Computed values

formula, space group, theory, result, experiment
zinc-blende tin carbide, -, DFT (PBE), shear modulus (Hill average) 85.71 GPa; Young's modulus (Hill average) 209.1 GPa; elastic constant C11 198.7 GPa; elastic constant C12 87.03 GPa; elastic constant C44 114.2 GPa, -
monoclinic HfSiC2, Pm, PET-MAD-S 1.6 (machine-learned potential), shear modulus (Hill average) 92.72 GPa; Young's modulus (Hill average) 236.4 GPa; Poisson's ratio (Hill average) 0.275; longitudinal speed of sound in a polycrystal 6.219 km/s; transverse speed of sound in a polycrystal 3.466 km/s; elastic Debye temperature 496.4 K, -
In5GaN6, P3m1, MACE-MPA-0+D3(BJ) (machine-learned potential), shear modulus (Hill average) 54.22 GPa; Young's modulus (Hill average) 142.1 GPa; elastic constant C11 199.1 GPa; elastic constant C12 93.12 GPa; elastic constant C13 80.64 GPa; elastic constant C33 219.6 GPa, -
rock-salt lead selenide, Fm-3m, DFT (PBEsol), shear modulus (Hill average) 30.56 GPa; Young's modulus (Hill average) 77.46 GPa; elastic constant C11 142.5 GPa; elastic constant C12 12.07 GPa; elastic constant C44 17.38 GPa, "shear modulus 26.2 GPa (isotropic average of measured elastic constants), Young's modulus 65.2 GPa (rock salt, ultrasonic sound velocity), C11 123.7 GPa (300 K), C12 19.3 GPa (300 K), C44 15.91 GPa (298 K)"
Fe3Co2, I4/mmm, PET-OMat-S (machine-learned potential), shear modulus (Hill average) 86.88 GPa; Young's modulus (Hill average) 224.0 GPa; elastic constant C11 251.3 GPa; elastic constant C12 144.1 GPa; elastic constant C13 139.2 GPa; elastic constant C33 244.8 GPa, -
hexagonal CoMnZr12Te4, P-62m, SevenNet-0 (machine-learned potential), shear modulus (Hill average) 28.69 GPa; Young's modulus (Hill average) 78.49 GPa; elastic constant C11 136.3 GPa; elastic constant C12 90.69 GPa; elastic constant C13 76.68 GPa; elastic constant C33 132.1 GPa, -
Ru4Ni4Ge3Si5, Pm, MACE-MPA-0 (machine-learned potential), shear modulus (Hill average) 81.38 GPa; Young's modulus (Hill average) 209.9 GPa, -
zinc-blende cadmium sulfide, -, DFT (PBE), shear modulus (Hill average) 17.35 GPa; Young's modulus (Hill average) 47.00 GPa; elastic constant C11 66.84 GPa; elastic constant C12 47.38 GPa; elastic constant C44 25.54 GPa, "CdS (P63mc): shear modulus 15 GPa; CdS (hexagonal, P63mc): Young's modulus 42 GPa (293 K, polycrystal average from single-crystal data)"
TiCrC, R3m, MACE-MPA-0 (machine-learned potential), shear modulus (Hill average) 54.56 GPa; Young's modulus (Hill average) 147.1 GPa; elastic constant C11 310.4 GPa; elastic constant C12 123.5 GPa; elastic constant C13 128.5 GPa; elastic constant C33 159.6 GPa, -
orthorhombic NbHf2TiSi8, Pmm2, MACE-MPA-0 (machine-learned potential), shear modulus (Hill average) 101.8 GPa; Young's modulus (Hill average) 251.7 GPa; Poisson's ratio (Hill average) 0.236; longitudinal speed of sound in a polycrystal 6.728 km/s; transverse speed of sound in a polycrystal 3.955 km/s; elastic Debye temperature 525.0 K, -
cubic silver hexafluorosilicate, Fm-3m, SevenNet-0 (machine-learned potential), shear modulus (Hill average) 5.88 GPa; Young's modulus (Hill average) 16.31 GPa; elastic constant C11 32.36 GPa; elastic constant C12 19.95 GPa; elastic constant C44 5.67 GPa; Poisson's ratio (Hill average) 0.387, -
ScInO3, R32, DFT (PBE), shear modulus (Hill average) 67.11 GPa; Young's modulus (Hill average) 177.1 GPa; elastic constant C11 274.1 GPa; elastic constant C12 139.3 GPa; elastic constant C13 108.2 GPa, -